DFT results

crystal  symmetry  system  measured  method  remark  result
N₂TaV  P6̄  uniaxially strained by -0.75% along [0001]  -  GGA-PBE  -  volume per atom 10 A^3/atom
AuI₄In  R3̄m  -  -  optB88-vdW  -  volume per atom 36 A^3/atom
Se (elemental selenium)  Pm3̄m  starting from the Pm-3m structure  Se (phase not stated): bulk modulus = 9.1 GPa (298 K, isothermal)  PBE+D3(BJ)  -  bulk modulus B 79 GPa
CGe₇  P3m1  ε_biax = +1.6% in the (0001) plane  -  r²SCAN  -  volume per atom 21 A^3/atom
Ga3ScO6  R-3  -  -  GFN1-xTB (tight binding)  -  polycrystalline shear modulus in the Voigt-Reuss-Hill approximation 26.38 GPa; modulus of elasticity (Hill average) 74.08 GPa; frequency of the highest optical mode at Γ in the computed cell 614.2 1/cm; ΔE relative to the R3 ordered structure (50% unlike pairs) 81.60 meV/atom; Poisson's ratio (Hill) 0.404; polycrystalline longitudinal sound velocity 5.356 km s⁻¹
CoPtSi₂  Pm  -  -  AM05  doubtful: it includes the strain energy of another functional's geometry  enthalpy of formation -0.7 eV/atom
Nb3AsP2  Cm  Cm order with 42% unlike pairs  -  r²SCAN  doubtful: it includes the strain energy of another functional's geometry  enthalpy of formation -1.0 eV/atom
Y6ScInN8  C2/m  +1.2% uniaxial strain along [001]  -  LDA  -  largest N–ligand distance in the first coordination shell 2.442 Å; average transverse strain -0.270 %
SiO₂ (silicon(IV) oxide)  C2  ε_biax = -1% in the (001) plane  unstrained SiO2 (P3221): volume = 13.03 Å³/atom (diffraction)  GGA-PBE  -  volume per atom 17 A^3/atom
AlInN₃Y  P2₁  shear strain of +2.4% between the [100] and [010] directions  -  PBE0  -  calculated band gap 3.9 eV
In3GaSe4  -  sheet  -  MS2  doubtful  VBM depth below vacuum 6.2 eV
GeSnTe₂  C2/m  R3̄m ordering  -  GGA-PBE  -  volume per atom 30 A^3/atom